Computed values

C15b MgLaNi4, (001) biaxial strain, ε = -3%
functional: DFT (r2SCAN)
density of states within about 0.2 eV of the Fermi level: 0.905 states/eV per atom
energy relative to the unstrained cell: 13.98 meV/atom
mean in-plane stress, positive in tension: -5.080 GPa

monoclinic Pb3S2Te (C2/m, monoclinic), C2/m atomic arrangement
functional: PET-OMat-S (machine-learned potential)
formation energy: -0.48 eV/atom

Ca2Si3O8 (C2/m)
functional: TM
volume: 10.5 Å³/atom

LuAsO3 (R3m)
functional: MACE-MPA-0 (machine-learned potential)
shear modulus (Hill average): 28.77 GPa
Young's modulus (Hill average): 76.92 GPa
elastic constant C11: 160.9 GPa
elastic constant C12: 91.99 GPa
elastic constant C13: 52.23 GPa
elastic constant C33: 74.73 GPa

V3ZrS3Se5 (Cm)
functional: r2SCAN+D3(BJ)
formation energy: -1.07 eV/atom

MgHgSn2As4 (I-4)
functional: DFT (PBEsol)
shear modulus (Hill average): 22.03 GPa
Young's modulus (Hill average): 58.05 GPa
elastic constant C11: 71.83 GPa
elastic constant C12: 44.44 GPa
elastic constant C13: 43.42 GPa
elastic constant C33: 70.73 GPa

ZrTaHf6 (Amm2)
functional: MACE-MPA-0 (machine-learned potential)
remark: doubtful: it relaxed to a cell whose proportions differ from the given one's by over 8%
volume: 22.1 Å³/atom

HfPtGe (Pnma)
functional: DFT (r2SCAN)
lattice constant a: 6.620 Å
lattice constant b: 3.961 Å
lattice constant c: 7.656 Å
density: 14.76 g/cm³
mean distance to the nearest neighbour: 2.585 Å
shortest distance from Pt to another atom: 2.503 Å
measured: a = 6.604, b = 3.952, c = 7.63 Å (X-ray diffraction, on the paper's own axes)

monoclinic Ga3AlN2P2 (Pm, monoclinic)
functional: PET-OMat-S (machine-learned potential)
bulk modulus: 103 GPa

trigonal Ti2Si2MoC5 (P3m1, trigonal), P3m1-type order, 0% pairs of dissimilar atoms
functional: hybrid DFT (HSE06)
computed band gap: 0.00 eV

orthorhombic Ca2Ir2Al (Immm, orthorhombic), uniaxial strain ∥ [001]: +0.75%
functional: DFT (PBEsol)
density of states within about 0.2 eV of the Fermi level: 0.456 states/eV per atom
energy relative to the unstrained cell: 0.365 meV/atom
uniaxial stress, positive in tension: 0.784 GPa

orthorhombic Cd2SnCuO4 (Imm2, orthorhombic)
functional: MN15-L
computed band gap: 0.00 eV

rhombohedral CuNiAl12 (R-3, rhombohedral)
functional: DFT (r2SCAN)
density of states within about 0.4 eV of the Fermi level: 0.377 states/eV per atom

cubic Ni3AuC (Pm-3m, cubic)
functional: SOGGA
bulk modulus: 242 GPa

AlB2-type NbB2 (P6/mmm)
functional: DFT (LDA)
density of states within about 0.2 eV of the Fermi level: 0.327 states/eV per atom
mean Fermi velocity: 8.482 10⁵ m/s

cubic KNaMnH6 (F-43m, cubic)
functional: rSCAN
magnetic moment: 0.33 μB/atom